Simulation summary

Au8Zn (Immm) by r²SCAN → resistivity × MFP, worst axis 10.5 ×10⁻¹⁶ Ω m²
Y2RhAgAl4 (Amm2, orthorhombic) by r²SCAN → elastic tensor component C44 44.5 GPa, elastic tensor component C55 57.8 GPa, elastic tensor component C66 90.8 GPa
ordered Ba0.5Ca0.5Te2 (P4/nbm, tetragonal) by r2SCAN+rVV10 → first-order pressure coefficient of the electronic gap -19.5 meV/GPa, computed derivative of the band gap with respect to ln V 0.72 eV, computed derivative of the smallest direct gap with respect to ln V 1.67 eV, bulk modulus B 36.8 GPa
La4SbAsS2 (P2/m, monoclinic) by r2SCAN+rVV10 → CIELAB lightness L* 59, a* (CIELAB colour) -3, color parameter b* -4, C* value in CIELAB color space 5
Tl3Ce2YSe6 (C2/m, monoclinic) by r2SCAN+rVV10 → 6s orbital population per Tl atom (occupied states) 1.9, thallium 6s band centre (filled states only, valence band top at zero) -5.21 eV, 6p orbital population per Tl atom (occupied states) 0.9, 5d orbital population per Ce atom (occupied states) 1.7, 4f orbital population per Ce atom (occupied states) 1.2, cerium 4f band centre (filled states only, valence band top at zero) -0.25 eV
La2N (R-3m, rhombohedral) by r2SCAN+rVV10 → ω_p 1.95 eV, root-mean-square Fermi velocity 3.64 ×10⁵ m/s, ρ_0 × λ 49.1 ×10⁻¹⁶ Ω m², plasma frequency along the direction where it is lowest 1.64 eV, ω_p,max 2.08 eV, resistivity–mean free path product along the best axis 43.3 ×10⁻¹⁶ Ω m²
Y2Pt4Zn5 (Fmmm, orthorhombic) by r²SCAN → unscreened Drude plasma energy 3.20 eV, lowest principal unscreened plasma frequency 2.25 eV, lowest plasmon energy 12.49 eV, localised surface plasmon Q factor (−ε_1/ε_2) for 633 nm light 0.33, fraction of incident sunlight absorbed by an opaque specimen 41 %, luminous transmittance T_lum for a 10 nm thin film 33 %
BaCuCmS3 (Cmcm) by r²SCAN → highest spin moment in any atom-centred sphere 6.64 Bohr magnetons, energy difference E_non-AM − E_AM between the most stable non-altermagnetic and altermagnetic orders -3.4 meV per magnetic atom
Y6RuS4 (Cmcm, orthorhombic) by r²SCAN → E_f -1.7 eV/atom
VO(HPO4)·4H2O (P-1) by r2SCAN+U+rVV10 → closest H–O contact distance 0.97 Å, closest P–O contact distance 1.52 Å, closest V–O contact distance 1.59 Å
MnCu4Sn (F-43m) by r²SCAN → 3d orbital population per Mn atom (occupied states) 5.5, occupied Mn 3d band centre relative to E_F -3.60 eV, 3d orbital population per Cu atom (occupied states) 9.8, occupied Cu 3d band centre relative to E_F -3.22 eV, 5s orbital population per Sn atom (occupied states) 1.5, occupied Sn 5s band centre relative to E_F -7.98 eV
CsLiCu2I4 (I222, orthorhombic) by HSE → computed E_g (direct) 4.26 eV, computed fundamental gap including spin–orbit effects 3.80 eV, computed lowest direct energy gap with spin–orbit effects 4.16 eV
FeUO4 (Pca21) by r2SCAN+U → E_f -2.6 eV/atom; vs measured: FeUO4 (Pbcn): formation enthalpy = -1600 kJ/mol (powder, oxide melt solution calorimetry)
K3BiBr6 (P2_1/c, monoclinic) by r2SCAN+rVV10 → m_h* (5° from c*) 2.8 m₀, m_h* (5° from a) 6.2 m₀, hole eff. mass (b direction) 11 m₀
CaLa2Ru6P6 (Immm, orthorhombic) by r²SCAN → elastic tensor component C11 290 GPa, elastic tensor component C12 63.5 GPa, elastic tensor component C13 112 GPa, elastic tensor component C22 94.4 GPa, elastic tensor component C23 63.6 GPa, elastic tensor component C33 289 GPa
YHfSb (P4/nmm, tetragonal) by r2SCAN+rVV10 → average volume per atom 25 Å3/atom
Tl6UO6 (R-3, rhombohedral) by r²SCAN → distance to the convex hull 0.0 meV atom⁻¹, crystal binding energy relative to isolated atoms 4.25 eV/atom, D_calc 9.64 g/cm³, formation energy E_f calculated with spin–orbit coupling (SOC) -1.512 eV/atom
Cs6SrBr8 (R-3, rhombohedral) by r2SCAN+rVV10 → electron mass m* in the basal (ab) plane 0.42 m₀, electron mass parallel to the c-axis 0.41 m₀
V5Ru2Rh (I4/mmm, tetragonal) by r²SCAN → magnetic Curie temperature 453 K, T_ord (mean field) 745 K, Curie–Weiss temperature -611 K, width of the magnon spectrum 725 meV
KNpF4 (Cmmm, orthorhombic) by r2SCAN+U → closest Np–F contact distance 2.42 Å, closest K–F contact distance 2.68 Å
Hf2ZrNiPd3As4 (Pm) by r²SCAN → DOS at E_F 0.098 per eV per atom
Ca5Sn3 (I4/mcm, tetragonal) by r²SCAN → DOS at E_F 0.25 per eV per atom
YScZr2N4 (Imma, orthorhombic) by r²SCAN → optical dielectric constant (real part, 633 nm) -4.1, imaginary dielectric function ε_2(633 nm) 0.98
Ba2CaS3 (Immm, orthorhombic) by r2SCAN+rVV10 shifted to the HSE06 gap → E_onset (direct absorption, α = 1/μm) 3.32 eV, computed onset energy in excess of the band gap E_g 0.22 eV, E_onset (direct absorption, α = 10/μm) 3.73 eV, linear absorption coefficient (direct transitions, 589 nm) 0.00 per μm, ideal PCE at 0.5 μm absorber thickness (direct transitions only) 2.0 %